Calculated properties

Al5P2AsSb2 (I-4m2); HSE06; average volume per atom: 24 Å³ per atom
Ti6HfAl (P-6m2), +0.5% biaxial strain in the (0001) plane; PET-OMat-S (machine-learned potential); average volume per atom: 18 Å³ per atom
cubic BAs (F-43m), -3% uniaxial strain along [001]; LDA; average volume per atom: 13 Å³ per atom; vs expt.: unstrained BAs (F-43m): volume = 13.63 Å³/atom (diffraction)
Cs4SiGeS6 (Cm), at 8 GPa; PET-MAD-S 1.6+D3(BJ) (machine-learned potential); average volume per atom: 26 Å³ per atom
α-La2W2O9; PBEsol; average volume per atom: 13 Å³ per atom; vs expt.: volume = 13.37 Å³/atom (293 K, diffraction)
PbSnS2 (Pmmn); r2SCAN; average volume per atom: 26 Å³ per atom
Ca2In4SO7 (R3m); PBEsol; average volume per atom: 15 Å³ per atom
MoCu (P63/mmc); r2SCAN+SOC; average volume per atom: 15 Å³ per atom
Cd2HgSe3 (Cc); r2SCAN; average volume per atom: 29 Å³ per atom
ScCo4Zn (F-43m); r2SCAN; average volume per atom: 13 Å³ per atom
Al6PAs5 (P-4m2), at 1 GPa; PBEsol; average volume per atom: 22 Å³ per atom
Y2Ga2AlN5 (R3m); PET-OMat-S (machine-learned potential); average volume per atom: 14 Å³ per atom
ZnIn2SSe3 (P1); PET-OMat-S (machine-learned potential); average volume per atom: 28 Å³ per atom
SrPbCu2P2 (P-3m1); PBEsol; average volume per atom: 20 Å³ per atom
Cd3Zn4Se7 (R3m), +2% biaxial strain in the (0001) plane; r2SCAN; average volume per atom: 26 Å³ per atom
Hf3Bi2 (R-3m); PBEsol; average volume per atom: 24 Å³ per atom
TiHfMoSi6 (P2); MACE-MPA-0 (machine-learned potential); average volume per atom: 15 Å³ per atom
Li2InAlSe4 (I-4); LDA; average volume per atom: 23 Å³ per atom
NbV2S6 (R-3); r2SCAN+rVV10 (remark: doubtful); average volume per atom: 19 Å³ per atom
RbAgZnO2 (I4mm); PBEsol; average volume per atom: 18 Å³ per atom
Al5P3Bi2 (R3m); PET-OMat-S (machine-learned potential); average volume per atom: 25 Å³ per atom
Ti2CuGe (P4/mmm), +0.5% biaxial strain in the (001) plane; HSE06; average volume per atom: 15 Å³ per atom
Nb2Mo2CN3 (Pm); SevenNet-l3i5 (machine-learned potential); average volume per atom: 11 Å³ per atom
CdY4Zn2Al (R-3m); SG4; average volume per atom: 23 Å³ per atom